bcc Fe [Im-3m]; DFT-PBEsol; orbital moment m_orb of the most strongly magnetic element 0.043 μ_B
As1 Nb1 Sn1 [#129]; DFT-PBEsol; C33 267.5 GPa; C44 11.87 GPa; Poisson's ratio (Hill) 0.359
NiN4H6O4 [C2/m], at 2 GPa; DFT-HSE06; calculated electronic band gap 3.23 eV
Ag1 Nb1 S3 [#11]; r2SCAN+D3(BJ); ρ 5.024 g cm⁻³; mean NN distance 2.455 Å; a-axis lattice constant 7.610 Å; b lattice parameter 3.296 Å; cell parameter along the c axis 8.030 Å; angle between the a and c axes of the conventional cell 102.9 °
Ga1 Pt6 Sc1 [#123]; DFT-PBEsol (remark: without LO-TO splitting); top zone-centre optical mode 262 cm-1
cubic perovskite TlNiF3, -1% biaxial strain parallel to (110); DFT-HSE06 (remark: doubtful: the result may have an error that comes from the set-up or the analysis); largest local spin magnetic moment μ_spin 1.796 μ_B
In1 La1 S2 [#166], under 1.5 GPa pressure; DFT-PBEsol; calculated direct gap Eg,dir 1.521 eV
Rh3 W1 [#221]; DFT (LDA); V/N 13.7 A^3/atom [expt.: Rh3 W1 (P63/mmc): volume 14.00 Å³/atom (diffraction)]
C4 Mo1 Si1 Ti2 [#12]; DFT-r2SCAN; DOS within ~0.2 eV of EF 0.293 states/eV per atom; polycrystalline shear modulus in the Voigt-Reuss-Hill approximation 189.0 GPa; modulus of elasticity (Hill average) 461.8 GPa; Poisson's ratio (Hill) 0.222; longitudinal sound velocity vl (polycrystalline) 9.633 km s⁻¹; transverse acoustic velocity vT in polycrystalline form 5.760 km s⁻¹
TiGa7 [Fm-3m], -0.5% biaxial strain in the (001) plane; DFT-r2SCAN; ρ 6.745 g cm⁻³; mean NN distance 2.847 Å; min. Ga–1NN distance 2.847 Å; longest Ga–neighbour distance in the first coordination sphere 2.862 Å; εzz (z normal to the (001) plane) 0.556 %
Al2 As5 In6 N3 [#160]; DFT-r2SCAN; V/N 21.8 A^3/atom
Ga1 In3 Se3 Te1 [#160]; HSE06+D3; V/N 30.2 A^3/atom
Cd1 S1 [#160], uniaxially strained by +3% along [1-100]; DFT-r2SCAN; V/N 25.7 A^3/atom [expt.: unstrained Cd1 S1 (F-43m): volume 24.81 Å³/atom (diffraction)]
Al2 S1 Se1 [#11]; rev-vdW-DF2; minimum optical phonon frequency ω_min at the Γ point (imaginary modes negative) 64.58 cm-1
Au2 In1 Sb1 [#123]; DFT-HSE06; DOS within ~0.2 eV of EF 0.318 states/eV per atom; mean magnitude of the group velocity on the Fermi surface 12.37 10⁵ m/s
LaZrPd6 [P4/mmm], +0.75% uniaxial strain along [100]; DFT-r2SCAN; V/N 17.3 A^3/atom